Computed values

1. BaSb (P-62m): r2SCAN volume 43.7 Å³/atom
2. Mn4RhS8 (R3m): r2SCAN volume 18.8 Å³/atom
3. La$_{3}$Cr$_{2}$N$_{6}$ (I4/mmm, tetragonal): r2SCAN volume 13.5 Å³/atom
4. monoclinic sodium nickel oxide: r2SCAN volume 9.8 Å³/atom; vs experimental value: volume = 9.98 Å³/atom (diffraction)
5. beryllium selenide (BeSe) (P6$_{3}$/mmc, hexagonal): r2SCAN volume 14.8 Å³/atom
6. ZnNi$_{9}$O$_{10}$ (P$\bar{1}$, triclinic): r²SCAN+U volume 9.2 Å³/atom
7. Ce$_{3}$VO$_{6}$ (P2$_{1}$/c, monoclinic): r²SCAN+U volume 14.1 Å³/atom
8. Lu$_{2}$CdSe$_{4}$ (Fd$\bar{3}$m, cubic): r2SCAN volume 27.6 Å³/atom
9. Li$_{2}$VF$_{6}$ (P4$_{2}$/mnm, tetragonal): r2SCAN volume 10.3 Å³/atom
10. BaPtO3 (Pm-3m): r2SCAN volume 13.5 Å³/atom
11. Ruddlesden–Popper Ba$_{3}$Zr$_{2}$O$_{7}$: r²SCAN0 volume 15.9 Å³/atom
12. MnCo$_{5}$ (P$\bar{3}$m1, trigonal): r2SCAN volume 11.3 Å³/atom
13. monoclinic bismuth oxide: r²SCAN+rVV10 volume 16.3 Å³/atom; vs experimental value: volume = 16.47 Å³/atom (diffraction)
14. calcite-type nickel carbonate: r²SCAN+U volume 9.0 Å³/atom; vs experimental value: volume = 9.05 Å³/atom (diffraction)
15. Sc$_{3}$Ni$_{2}$ (I4/mmm, tetragonal): r2SCAN volume 17.7 Å³/atom
16. MgZnO2 (P3m1): B3LYP volume 12.1 Å³/atom
17. Zn$_{2}$TeO$_{5}$ (C2/c, monoclinic): r2SCAN volume 11.2 Å³/atom
18. ScMoB$_{4}$ (Pmma, orthorhombic): r2SCAN volume 9.2 Å³/atom
19. YAgO$_{2}$ (P6$_{3}$/mmc, hexagonal): HSEsol volume 16.0 Å³/atom
20. Sc$_{6}$Mg$_{2}$N (Fm$\bar{3}$m, cubic): r2SCAN volume 21.2 Å³/atom
21. Eckstrom–Adcock carbide (Fe$_{7}$C$_{3}$) (P6$_{3}$mc, hexagonal): r2SCAN volume 9.1 Å³/atom; vs experimental value: Fe7C3 (Pnma): volume = 9.31 Å³/atom (diffraction)
22. GaAlAsP (R3m, rhombohedral): r2SCAN volume 21.6 Å³/atom
23. K$_{2}$SrCdSb$_{2}$ (Pmc2$_{1}$, orthorhombic): r2SCAN volume 33.9 Å³/atom
24. CaGeTe2 (P4/mmm): r²SCAN+rVV10 volume 29.4 Å³/atom